{"formula": "SnGe2O6", "sg": "C222", "xc": "r²SCAN", "lattice parameter along the a axis [Å]": 5.481, "lattice parameter b [Å]": 9.826, "c-axis lattice parameter [Å]": 6.135, "density [g cm⁻³]": 3.619, "average nearest-neighbor distance [Å]": 1.753}
{"formula": "wurtzite InN", "sg": "P6₃mc", "experiment": "InN (F-43m): highest zone-centre phonon = 457 cm⁻¹ (film, Raman scattering)", "xc": "PET-OMAD-S+D3(BJ) (machine-learned potential)", "remark": "without LO-TO splitting", "highest Γ-point phonon frequency [cm-1]": 571}
{"formula": "Na₆CS", "sg": "Pmmm", "xc": "PBEsol", "longest center-to-vertex distance in the Na coordination polyhedron [Å]": 3.160}
{"formula": "BiSb₃Te₆", "case": "sheet, strained +3% along both in-plane axes", "xc": "HSEsol", "calculated E_gap [eV]": 0.8}